Computed values

When monoclinic scandium vanadium chloride ScVCl6 [C2/c] is calculated with HSE06, the calculated band gap is 2.91 eV. We ran HSE06 on orthorhombic bismuth copper nickel oxide BiCuNiO4 [Imma] and found that its calculated band gap is 0.24 eV. When NiPdGaF6 [C2/c] is calculated with HSE06, the calculated band gap is 2.97 eV. We ran r²SCAN on Tl5BiF8 [R-3m] and found that its calculated band gap is 3.66 eV. We ran r²SCAN on cubic Zr3SrO4F6 [Fm-3m] and found that its calculated band gap is 5.23 eV. We ran HSE06 on orthorhombic ordered YAs0.75P0.25 [Cmmm] and found that its calculated band gap is 0.00 eV. When orthorhombic Co-Ni-Pt compound Co2NiPt3 [Cmmm] is calculated with HSE06, the calculated band gap is 0.00 eV. We ran HSE06 on monoclinic potassium neptunium chloride K3NpCl6 [P2_1/c] and found that its calculated band gap is 3.82 eV. We ran GW (G0W0 from r2SCAN) on elpasolite GaKRb2F6 and found that its calculated band gap is 10.89 eV. We ran GW (G0W0 from r2SCAN) on monoclinic magnesium beryllium sulfide MgBe2S3 [Cc] and found that its calculated band gap is 4.95 eV. When KTl3U2Te6 [C2/m] is calculated with r2SCAN+rVV10, the calculated band gap is 0.45 eV. We ran HSE06 on cubic N2H6Cl2 [Pa-3] and found that its calculated band gap is 6.88 eV. We ran r²SCAN on monoclinic V6CS2 [C2/m] and found that its calculated band gap is 0.00 eV. We ran HSE06 on NiRhF6 [P312] and found that its calculated band gap is 1.97 eV. When orthorhombic KMgPO4·6H2O [Pmn2_1] is calculated with HSE06, the calculated band gap is 6.62 eV. We ran r2SCAN+U on triclinic SrMgCoP2O8 [P-1] and found that its calculated band gap is 3.67 eV. When orthorhombic sodium yttrium uranium sulfide NaYUS4 [Imma] is calculated with HSE06, the calculated band gap is 2.48 eV. We ran HSE06 on monoclinic C5H4ClNO2 [P2_1/c] and found that its calculated band gap is 3.03 eV. When monoclinic BiCaO2F [P2_1/m] is calculated with r²SCAN, the calculated band gap is 2.97 eV. When Li3CuO2 [Ibam] is calculated with HSE06, the calculated band gap is 3.14 eV. We ran HSE06 on tetragonal copper zinc manganese telluride Cu2ZnMnTe4 [I-42m] and found that its calculated band gap is 0.00 eV. We ran HSE06 on orthorhombic BaIBr [Pnma] and found that its calculated band gap is 4.44 eV. Experiment gives it an optical gap of 5.3 eV (78 K). When Sr7Nb6O21 [R-3] is calculated with HSE06, the calculated band gap is 0.00 eV. When triclinic zinc nickel oxide ZnNi2O4 [P1] is calculated with HSE06, the calculated band gap is 1.21 eV.